[r²SCAN+rVV10] Na4TlCl5 in C2/m: ΔHf = -1.9 eV per atom
[optB86b-vdW] Si(BO3)Cl in R3: density ρ = 1.96 g/cm^3, E_hull (compound itself excluded from the hull) = 45 meV atom⁻¹
[HSEsol] lutetium oxide bromide in #198: magnetization M = 0.0 Bohr magnetons per atom
[DFT (r2SCAN)] RbNaSiF6 in #216: density ρ = 3.16 g/cm^3, E_hull (compound itself excluded from the hull) = 30 meV atom⁻¹, E_coh = 4.66 eV per atom
[r²SCAN+U] MgVO3 in I41/amd: mean atomic volume = 14 Å^3/atom [measured: MgVO3 (Cmmm): volume = 13.88 Å³/atom (diffraction)]
[DFT (r2SCAN)] lutetium platinum silicide (LuPtSi) in #189: magnetization M = 0.0 Bohr magnetons per atom
[DFT (r2SCAN)] lithium vanadium oxide (LiV2O4) in #12: density ρ = 4.05 g/cm^3, E_hull (compound itself excluded from the hull) = 45 meV atom⁻¹, E_coh = 5.76 eV per atom, N(EF) = 0.18 per eV per atom
[r²SCAN+U] calcium nickel technetium oxide (CaNiTc2O6) in #146: density ρ = 5.78 g/cm^3, E_hull (compound itself excluded from the hull) = 72 meV atom⁻¹
[DFT (r2SCAN)] CuFeS2 in I-42d: density ρ = 4.23 g/cm^3, E_hull (compound itself excluded from the hull) = -64 meV atom⁻¹, E_coh = 4.16 eV per atom [measured: density = 4.088 g/cm³ (chalcopyrite, at STP)]
[DFT (PBEsol)] Eu2ZnH4Br2 in #5: PBEsol Eg of the non-f bands at the Hubbard-I valence = 3.4 eV
[DFT (r2SCAN)] Mn-Rh-Ir compound MnRhIr in #62: density ρ = 14.07 g/cm^3, E_hull (compound itself excluded from the hull) = 29 meV atom⁻¹, E_coh = 5.56 eV per atom, N(EF) = 0.81 per eV per atom
[r²SCAN+U] manganese neptunium fluoride (MnNpF6) in #87: magnetization M = 1.0 Bohr magnetons per atom
[r²SCAN+U] sodium lithium chromium fluoride (Na2LiCrF6) in #14 (remark: the magnetic order is undecided): magnetization M = 0.3 Bohr magnetons per atom
[DFT (r2SCAN)] cobalt scandium chloride (CoSc4Cl5) in #12: magnetization M = 0.0 Bohr magnetons per atom
[r²SCAN+U] lutetium cobalt fluoride (LuCoF6) in #2: magnetization M = 0.0 Bohr magnetons per atom
[DFT (r2SCAN)] neptunium cobalt silicide (NpCoSi) in #62: density ρ = 10.85 g/cm^3, E_hull (compound itself excluded from the hull) = -44 meV atom⁻¹, E_coh = 5.13 eV per atom, N(EF) = 0.62 per eV per atom
[DFT (r2SCAN)] Hf-Re-Rh compound Hf2Re3Rh in #194: ΔHf = -0.5 eV per atom
[DFT (r2SCAN)] CoRuSb4 in C2/m: density ρ = 8.62 g/cm^3, E_hull (compound itself excluded from the hull) = 26 meV atom⁻¹, E_coh = 3.71 eV per atom
[DFT (r2SCAN)] zirconium ruthenium antimonide (Zr5RuSb2) in #140: ΔHf = -0.7 eV per atom
[DFT (r2SCAN)] Fe5Al8 in I-43m: mean atomic volume = 13 Å^3/atom
[hybrid DFT (HSE06)] Al3BN4 in #31: computed direct band gap = 6.04 eV
[hybrid DFT (HSE06)] germanium(II) fluoride in #14: computed direct band gap = 4.26 eV
[DFT (r2SCAN)] magnesium niobium fluoride (MgNbF6) in #225: mean atomic volume = 16 Å^3/atom
[DFT (PBE)] Ca-Cu-In compound CaCuIn2 in #63: magnetization M = 0.0 Bohr magnetons per atom